Simulation summary

formula, symmetry, case, functional, remark, result, measured
HfMn6Sn6, P6/mmm, +0.75% biaxial strain in the (0001) plane, PET-OMat-S (machine-learned potential), -, average volume per atom 18 Å³ per atom, -
In2BSb3, P-3m1, +2% isotropic strain within the (11-20) plane, MS2, -, computed energy gap 0.0 eV, -
Sr2MnTeO6, I4/m, -, MACE-MPA-0 (machine-learned potential), without LO-TO splitting, highest-frequency Γ mode without LO–TO splitting 682 cm-1, -
ordered MoS0.5Se1.5, P-6m2, +0.75% isotropic strain within the (0001) plane, HSE06@PBE, -, computed energy gap 0.8 eV, -
Ni2TlSb, Cmc21, -, DFT (PBE), -, average volume per atom 17 Å³ per atom, -
BiTeI, -, "atomically thin sheet, +1.5% in-plane biaxial strain", PBEsol+D3, doubtful, VBM depth below vacuum 5.6 eV, -
sylvanite AuAgTe4, -, +1.5% [010] uniaxial strain, DFT (PBEsol), without LO-TO splitting, highest-frequency Γ mode without LO–TO splitting 170 cm-1, "unstrained AuAgTe4 (P2/c): highest zone-centre phonon 158 cm⁻¹ (300 K, polarized Raman)"
Na3FeO4, Pmn21, -, DFT-LDA, -, maximum local spin moment 1.920 μB, -
ordered Ge0.25Si0.75O2, P-4, +0.5% isotropic strain within the (001) plane, DFT (PBEsol), -, average volume per atom 15 Å³ per atom, -
Hf2N2S, P63/mmc, -, PET-OMAD-S (machine-learned potential), -, polycrystalline shear modulus in the Voigt-Reuss-Hill approximation 75.96 GPa; isotropic Young's modulus in the Voigt–Reuss–Hill (VRH) scheme 199.1 GPa; C11 295.1 GPa; C12 164.8 GPa; C13 99.54 GPa; C33 270.2 GPa, -
B2 MnPd, Pm-3m, +1.5% isotropic strain within the (001) plane, SevenNet-l3i5 (machine-learned potential), -, strain energy per atom 0.281 meV atom⁻¹; mean biaxial stress (tension positive) 0.318 GPa, -
AlB2N3, Cm, -2.4% isotropic strain within the (001) plane, DFT-LDA, -, harmonic average of the effective mass of holes over crystal directions 1.052 m_0; strain energy per atom 18.56 meV atom⁻¹; mean biaxial stress (tension positive) -13.23 GPa, -
CoZnO2, Cm, -, SCAN, -, net spin moment 0.0 μ_B/atom, -
NbZrN2, P3m1, shear strain of +2.25% between the [0001] and [1-100] directions, r2SCAN+rVV10, -, density of electronic states g(E) within roughly 0.2 eV on either side of the Fermi level 0.654 states/eV per atom; Fermi velocity averaged over the Fermi surface 3.048 10⁵ m/s, -
Cs2LiFeF6, P-3m1, -, PBE+U, -, heat of formation -3.0 eV atom⁻¹, -
Cs2AgYCl6, Fm-3m, -, DFT (PBEsol), -, static ε_r 11, -
ordered Sn3Mg0.5Zn0.5O4, -, "atomically thin sheet, +1% in-plane biaxial strain", r2SCAN meta-GGA, doubtful, VBM depth below vacuum 5.0 eV, -
YGaN2, P3m1, +2.4% isotropic strain within the (0001) plane, DFT (PBE), doubtful, ⟨ε_∞⟩ 7.748, -
ordered In0.5Al0.125Ga0.375P0.75As0.25, Pm, "under biaxial strain of -2.4% in the (001) plane, other dimensions fixed", DFT (PBE), -, average nearest-neighbor distance ⟨d_NN⟩ 2.434 Å; shortest Ga–neighbor distance in the first coordination shell 2.359 Å; first-shell Ga bond distance (max.) 2.421 Å, -
cubic BaMoO3, -, 4 GPa, r2SCAN meta-GGA, -, lowest zone-center optical phonon frequency (negative if imaginary) 151.3 cm-1, -
Ga3AlN3P, P3m1, "+1.5% biaxial strain in the (0001) plane, other dimensions held", DFT (PBE), -, density of electronic states g(E) within roughly 0.2 eV on either side of the Fermi level 0.061 states/eV per atom; strain energy per atom 5.485 meV atom⁻¹; mean biaxial stress (tension positive) 4.206 GPa, -
MoSSe, -, sheet, rSCAN, doubtful, VBM depth below vacuum 6.3 eV, -
BaS2, I4/mmm, -, DFT-LDA, doubtful, ⟨ε_∞⟩ 5.209; n_∞ (orientational average) 2.282, -
Rh2As, Fm-3m, -, optB86b-vdW, -, computed energy gap 0.0 eV, -
Hf3N4, I-43d, -, rSCAN, doubtful: it includes the strain energy of another functional's geometry, heat of formation -1.8 eV atom⁻¹, -
ordered In0.75Al0.25N, Pm, -3% isotropic strain within the (001) plane, DFT (PBEsol), -, average volume per atom 14 Å³ per atom, -
MgHfO3, P4mm, -, r2SCANh, -, computed minimum direct band gap 3.725 eV, -
Mg2Zn2SeTe3, Fmm2, -0.5% uniaxial strain along [100], r2SCAN meta-GGA, -, first-shell Zn bond distance (max.) 2.675 Å; avg. transverse strain ε_T 0.139 %, -
Sn2GePb, P3m1, -2% [0001] uniaxial strain, DFT (PBEsol), -, unit-cell edge length a 4.521 Å; c-axis length 7.352 Å; ρ 6.600 g/cm^3; average nearest-neighbor distance ⟨d_NN⟩ 2.736 Å; shortest Pb–neighbor distance in the first coordination shell 2.709 Å; first-shell Pb bond distance (max.) 2.825 Å, -
YLiOTe, P3m1, -, LAK, doubtful: it includes the strain energy of another functional's geometry, heat of formation -2.0 eV atom⁻¹, -
HfZr2O6, Immm, -, PET-MAD-S 1.6 (machine-learned potential), -, average volume per atom 11 Å³ per atom, -
ordered Mg0.75Zn0.25O, R-3m, -, DFT (PBEsol), -, unit-cell edge length a 2.992 Å; c-axis length 29.22 Å; ρ 4.449 g/cm^3; average nearest-neighbor distance ⟨d_NN⟩ 2.106 Å; shortest Mg–neighbor distance in the first coordination shell 2.095 Å; first-shell Mg bond distance (max.) 2.111 Å, -